Ba3ZnCd2 (space group P-3m1) / PBEsol / heat of formation -0.25 eV/atom
MgSe (space group Cmc2_1) / GLLB-SC / electron effective mass 0.24 m_0
B2AsSb (space group P-4m2), under biaxial strain of +3.6% in the (001) plane / PBEsol / average volume per atom 16.4 Å³ per atom
hexagonal NiSb / AM05 / average volume per atom 16.9 Å³ per atom [observed: volume = 17.22 Å³/atom (diffraction)]
zincblende ZnSe, under biaxial strain of -1.6% in the (001) plane / rSCAN / average volume per atom 22.2 Å³ per atom [observed: unstrained ZnSe (F-43m): volume = 22.55 Å³/atom (diffraction)]
AlB2-type YB2 (space group P6/mmm) / PBE / average volume per atom 12.1 Å³ per atom [observed: volume = 12.12 Å³/atom (diffraction)]
3C-SiC, [110] axis strained uniaxially by +2% / PET-MAD-S 1.6 (machine-learned potential) / Tr(κ_L)/3 at 300 K 437.4 W/(m K) / isotopically pure lattice thermal conductivity κ_pure at 300 K, averaged over x, y and z 495.2 W/(m K) [observed: unstrained SiC (β (3C), F-43m): thermal conductivity = 490 W/(m K) (single crystal, 300 K)]
Cr3Si-type Mo3Al / PBEsol / calculated density 8.777 g/cm3 / mean nearest-neighbour distance 2.533 Å / cell parameter a 4.920 Å / average distance from the Al site to its 12 nearest neighbors 2.751 Å [observed: density = 8.2 g/cm³, a = 4.95 Å (A15)]
2H-ScCuO2 (space group P63/mmc) / PBEsol / lowest zone-center optical phonon frequency (negative if imaginary) 51.30 1/cm / Tr(κ_L)/3 at 300 K 15.01 W/(m K) / κ_ph(300 K) perpendicular to the c axis 13.35 W/(m K) / c-axis lattice thermal conductivity at 300 K 18.33 W/(m K) / isotopically pure lattice thermal conductivity κ_pure at 300 K, averaged over x, y and z 15.20 W/(m K)
B32 LiAl, P = 5 GPa / r2SCAN / average volume per atom 14.7 Å³ per atom
Au2Bi (space group Fd-3m), P = 6 GPa / PET-OMAD-S (machine-learned potential) / longitudinal sound speed in the polycrystalline material 3.440 km/s / polycrystalline transverse sound velocity 1.409 km/s / Θ_D (elastic) 175.2 K [observed: Au2Bi (cubic Laves phase, Fd-3m) at ambient pressure: Debye temperature = 153 K (single crystal, calorimetric, low-temperature heat capacity)]
AlB2N2P (space group I-4m2), -3.6% uniaxial strain along [100] / HSE06@PBE / calculated direct gap E_g,dir 1.728 eV
Li2SiO3 (space group Cmc21) / PBE / heat of formation -2.52 eV/atom [observed: formation enthalpy = -1648.1 kJ/mol, or -2.8469 eV/atom (298 K)]
Hf2ZrC2N (space group I4mm) / PET-OMAD-S (machine-learned potential) / single-crystal elastic constant C44 133.7 GPa / ν_VRH 0.217 / longitudinal sound speed in the polycrystalline material 6.377 km/s / polycrystalline transverse sound velocity 3.836 km/s / Θ_D (elastic) 550.2 K
LiPF6 (space group R-3) / PBEsol / K_0 20 GPa
LiAg7 (space group Fm-3m) / PBE / average volume per atom 17.5 Å³ per atom